Simulation summary

| Compound | Symmetry | System | Theory | Remark | Result | experimental value |
|---|---|---|---|---|---|---|
| RbZn$_4$P$_3$ | R$\bar{3}$m | neutral vacant P site (4-fold site), cell size N$_{atoms}$ = 32 | r²SCAN+D3(BJ) | doubtful: the moment doesn't fit the electron count, so bands are partly filled on this k-mesh | net spin magnetisation per cell 0.557 Bohr magnetons; maximum local spin moment 0.070 Bohr magnetons | - |
| Fe3NiN | Pm-3m | - | TM | - | atomic volume 10 Å3/atom | - |
| LiNbSO | C2/m | - | DFT-r2SCAN | - | mass density 4.659 g/cm^3; ⟨d$_{NN}$⟩ 2.189 Å; cell parameter a 25.15 Å; unit cell dimension b 3.124 Å; cell length c 5.392 Å; cell angle beta (conventional cell) 95.34 ° | - |
| ordered Hf$_{0.5}$Zr$_{0.5}$STe | C2/m | freestanding sheet, 3 ML | optB88-vdW | - | work function φ 5.1 eV | - |
| Sn$_2$O$_3$ | R$\bar{3}$ | - | rVV10 | - | atomic volume 17 Å3/atom | - |
| Ag3Br2Cl2 | P-1 | (100) surface, 7.8 Å film | vdW-DF2 | - | γ$_{surf}$ 0.3 J/m^2 | - |
| ordered BiSbSe$_{0.5}$Te$_{2.5}$ | C2/m | neutral Sb on the Te site (next to 3 Bi), vs. pure elements, 40 atoms/cell | DFT (LDA) | - | E$_f$ 0.7 eV | - |
| Hf$_4$FePt | P4/mcc | (1 0 1) slab, 8.3 Å thick film | vdW-DF3-opt2 | - | work function φ 4.1 eV | - |
| Mn$_2$CoGa | F$\bar{4}$3m | Li substitutional on Ga, site fraction 1/8 | DFT-r2SCAN | - | cell parameter a 5.872 Å; average nearest-neighbor distance at the 8-coordinate dopant site 2.502 Å; change in cell volume per atom -1.048 % | - |
| HfTiVSe$_6$ | Cm | - | DFT-r2SCAN | - | magnetization M 0.1 μB/atom | - |
| MoRu7Co2 | Cm | neutral Co vacancy (site 1 of 2), 30-atom cell | DFT-HSE06 | - | density of states N(E) averaged over approximately E$_F$ ± 0.4 eV 0.773 states/eV per atom | - |
| epsilon-Ni$_3$N | - | (11$\bar{2}$0) slab, 9.1 Å thick film | PET-OMat-S (machine-learned potential) | - | γ$_{surf}$ 1.8 J/m^2 | - |
| Rb$_2$SiH$_5$F | I4mm | (1 0 0) slab, 8.6 Å thick film | PET-MAD-S 1.6+D3(BJ) (machine-learned potential) | - | γ$_{surf}$ 0.3 J/m^2 | - |
| ordered In$_{0.75}$Ga$_{0.25}$P$_{0.25}$As$_{0.75}$ | P3m1 | - | HISS | - | computed smallest direct gap 0.831 eV | - |
| CdHg$_2$SeO$_6$ | P$\bar{1}$ | N substitutional on O (site 1 of 6), site fraction 1/24 | PBEsol+D3 | doubtful: it includes the strain energy of another functional's geometry | substitutional energy 4.0 eV | - |
| PtNi$_3$Al$_4$ | I4/mmm | neutral Al on the Pt site, cell size N$_{atoms}$ = 32 | DFT-PBEsol | - | density of states N(E) averaged over approximately E$_F$ ± 0.4 eV 0.369 states/eV per atom | - |
| Ca$_8$PdAu$_5$ | I$\bar{4}$ | - | optB86b-vdW | - | density of states N(E) averaged over approximately E$_F$ ± 0.4 eV 0.522 states/eV per atom | - |
| LaYRuCu | F$\bar{4}$3m | (1 1 0) slab, 7.3 Å thick film | DFT-r2SCAN | - | density of states N(E) averaged over approximately E$_F$ ± 0.2 eV 0.702 states/eV per atom | - |
| Ir$_4$CuAlGa$_2$ | Amm2 | - | PET-OMAD-S (machine-learned potential) | - | VRH shear modulus G 93.01 GPa; VRH-averaged elastic modulus E 245.6 GPa; highest Gamma-point phonon wavenumber of the calculated cell 334.4 cm⁻¹; formation energy referenced to the I4/mmm phases of Ir$_4$CuGa$_3$ and Ir$_4$CuAl$_3$ 2.191 meV per atom; Hill-averaged Poisson ratio 0.320; longitudinal wave speed c$_L$ in a polycrystal 4.759 km s⁻¹ | - |
| CuAl$_7$ | Fm$\bar{3}$m | - | DFT (LDA) | doubtful: the k-mesh, or the interpolation on it, may be too coarse | density of states N(E) averaged over approximately E$_F$ ± 0.4 eV 0.344 states/eV per atom | - |
| Ge$_2$BiSb$_3$Te$_8$ | Pm | - | optB88-vdW | - | computed smallest direct gap 0.346 eV | - |
| Au3CuIn | P21/c | (001) surface, 12.5 Å film | r²SCAN+SOC | doubtful | density of states N(E) averaged over approximately E$_F$ ± 0.2 eV 0.281 states/eV per atom | - |
| Hf$_8$Co$_4$SnSb$_3$ | Cm | - | r²SCAN+rVV10 | - | density of states N(E) averaged over approximately E$_F$ ± 0.4 eV 0.621 states/eV per atom; formation energy referenced to the P21/m phases of Hf$_2$CoSn and Hf$_2$CoSb 0.317 meV per atom | - |
| BaNb$_4$O$_6$ | Cmmm | Sb substitutional on Nb (5-fold site), site fraction 1/12 | DFT-HSE06 | - | density of states N(E) averaged over approximately E$_F$ ± 0.4 eV 0.163 states/eV per atom | - |
| Ag2GeS3 | Cc | - | PET-OMAD-S (machine-learned potential) | - | atomic volume 22 Å3/atom | Ag2GeS3 (Cmc21): volume 22.06 Å³/atom (diffraction) |
| Zr5Sb3P | P63/mcm | neutral N interstitial, 36-atom cell | DFT-PBEsol | - | density of states N(E) averaged over approximately E$_F$ ± 0.4 eV 0.536 states/eV per atom | - |
| CaGa$_2$SiN$_4$ | I$\bar{4}$2m | (1 0 0) slab, 4.9 Å thick film | DFT-r2SCAN | - | E$_{vac}$ − E$_{VBM}$ 5.0 eV | - |
| Ti$_3$Cu$_2$Ga | P4/mmm | - | PET-MAD-S 1.6 (machine-learned potential) | - | atomic volume 14 Å3/atom | - |
| CrRh$_8$ | I4/mmm | (1 0 0) slab, 8.0 Å thick film | PET-OMat-S (machine-learned potential) | - | γ$_{surf}$ 2.4 J/m^2 | - |
| Nb3Rh | Pm-3n | - | DFT-PBEsol | - | density of states N(E) averaged over approximately E$_F$ ± 0.4 eV 0.914 states/eV per atom | - |
| ScPd6Sn2 | P-62m | neutral O interstitial, 27-atom cell, from the pure elements | DFT-r2SCAN | - | E$_f$ -1.6 eV | - |
| MgY2Al | P4/mmm | Sn substituting for Al, 1 in 8 | DFT-PBEsol | - | substitutional energy -0.9 eV | - |